Y2Zn3 (space group Immm), (125) surface by DFT-r2SCAN -> work function 3.40 eV
ordered Cu$_3$Sn$_{0.5}$Ge$_{0.5}$(010) surface (space group Pmm2) by DFT-r2SCAN -> work function 4.54 eV
La$_6$BiS$_4$(023) surface (space group Cmcm) by r2SCAN+rVV10 -> work function 2.70 eV
Dy$_2$Rh$_3$Si$_5$(001) surface (space group C2/c) by DFT-r2SCAN -> work function 4.19 eV
LaTh$_4$N$_5$(100) surface (space group I4/m) by r2SCAN+rVV10 -> work function 2.68 eV
ZnRuO4 (space group Cmmm), (010) surface by DFT-r2SCAN -> work function 6.74 eV
BaPd$_3$Zn$_2$(21$\bar{3}$1) surface (space group P6/mmm) by DFT-r2SCAN -> work function 3.30 eV
Co2TaGa (space group Fm-3m), (111) surface by DFT-r2SCAN -> work function 4.75 eV
RbMo3S3(31-40) surface (space group P6_3/m) by DFT-r2SCAN -> work function 3.24 eV
BaTaO3 (space group Pm-3m), (210) surface by DFT-r2SCAN -> work function 2.13 eV
TiIr3Al2 (space group P-3m1), (11-20) surface by DFT-r2SCAN -> work function 4.92 eV
Pd$_4$SiSb(210) surface (space group Pnma) by DFT-r2SCAN -> work function 4.75 eV
CaPtZn(011) surface (space group Cmcm) by DFT-r2SCAN -> work function 3.29 eV
TiMoC$_2$(10$\bar{1}$0) surface (space group P6$_3$/mmc) by DFT-r2SCAN -> work function 3.89 eV
Zr$_5$MoN$_6$(131) surface (space group C2/m) by DFT-r2SCAN -> work function 2.24 eV
Sm$_2$Co$_{15}$Ga$_2$(10$\bar{1}$0) surface (space group R$\bar{3}$m) by DFT-r2SCAN -> work function 3.98 eV
Hf$_2$Zr$_3$N$_4$(40$\bar{1}$) surface (space group C2/m) by DFT-r2SCAN -> work function 2.81 eV
RuSb (space group Pnma), (011) surface by r2SCAN+rVV10 -> work function 4.85 eV
SrAl$_4$(110) surface (space group I4/mmm) by DFT-r2SCAN -> work function 3.71 eV [measured: SrAl4 (body-centred tetragonal, I4/mmm): work function 3.05 eV (film, (001) face, UPS secondary electron cutoff)]
Zr$_4$CoPd(100) surface (space group P4/mcc), no spin by DFT-r2SCAN -> work function 3.67 eV
ZrCuGa(11$\bar{2}$4) surface (space group P6$_3$/mmc) by DFT-r2SCAN -> work function 3.94 eV
Co$_2$Ge(013) surface (space group Pnma) by RPBE -> work function 4.58 eV
CuAu$_4$(0001) surface (space group R$\bar{3}$m) by DFT-r2SCAN -> work function 5.25 eV
Ni$_3$RhSi$_4$(001) surface (space group P2$_1$/m), no spin by RPBE -> work function 4.38 eV
ScPdZn(001) surface (space group Cmcm) by DFT-r2SCAN -> work function 3.97 eV
Zr$_3$S(110) surface (space group P4$_2$/n) by r2SCAN+rVV10 -> work function 3.25 eV
Nd2NiRu (space group P21/m), (100) surface, no spin by DFT-r2SCAN -> work function 2.64 eV
Zr$_5$BN$_4$(31$\bar{2}$) surface (space group C2/m) by DFT-r2SCAN -> work function 2.67 eV
Sc2CuGe (space group P21/m), (11-2) surface by DFT-r2SCAN -> work function 3.85 eV
Ir$_3$InGa$_2$(001) surface (space group P4/mmm) by DFT-r2SCAN -> work function 3.78 eV
Sc$_5$Si$_4$(010) surface (space group Pnma) by DFT-PBEsol -> work function 4.79 eV
Ta8Ir (space group R-3), (2-1-13) surface by DFT-r2SCAN -> work function 4.73 eV